Q: What does PBEsol give for Sn₇Si₅ (space group #5) (remark: without LO-TO splitting)?
A: The highest phonon wavenumber at q = 0 (without LO–TO splitting) is 414 1/cm.

Task: estimate the RPBE result for GaIn₂Sb₃ (space group #156).
Answer: incompressibility 35 GPa

Q: What does PBE give for wurtzite cadmium(II) telluride (space group #186)?
A: The Debye temperature (elastic) is 155.2 K.
In experiments on CdTe (F-43m), the Debye temperature is 160 K (calorimetric, limit T to 0 K).

Task: estimate the GW (G₀W₀@PBE) result for Sc₃GaN₄ (space group #25) (pressure: 8 GPa).
Answer: theoretical Eg (direct) 2.280 eV

Q: What does PBEsol give for MoGeSi (space group #107) (-1.2% equibiaxial strain in (110))?
A: The strain energy is 6.705 meV atom⁻¹ and the mean in-plane stress σ∥ (positive = tensile) is -6.439 GPa.

Task: estimate the PBEsol result for lanthanum oxide chloride (LaOCl) (space group #129).
Answer: εs 15.4
As measured, LaOCl (P4/nmm) has a static permittivity of 10.8 (nanostructure, along c).

Q: What does PBE give for VNbO4 (space group Cmmm) (-1% biaxial strain in the (100) plane)?
A: The maximum first-shell bond length around vanadium is 1.987 Å and the (100) out-of-plane strain is 0.345 %.

Q: What does PBEsol give for hcp Mg (space group P63/mmc)?
A: The density of states N(E) averaged over approximately EF ± 0.2 eV is 0.434 states/eV per atom, the ħω_p (directional average) is 7.777 eV, the basal-plane Drude plasma energy ħω_p is 7.600 eV, the free-carrier plasma energy in the c direction is 8.118 eV, the mean ρ0 × λ over crystal directions is 9.356 10⁻¹⁶ Ω m² and the in-plane ρλ product is 9.639 10⁻¹⁶ Ω m².